Calculated properties

- CrN (chromium nitride) in I4/mmm, No. 139, -2.4% uniaxial strain along [110]: SevenNet-l3i5 (machine-learned potential) cell volume per atom 9.0 A^3/atom [expt.: unstrained CrN (Fm-3m): volume = 8.92 Å³/atom (diffraction)]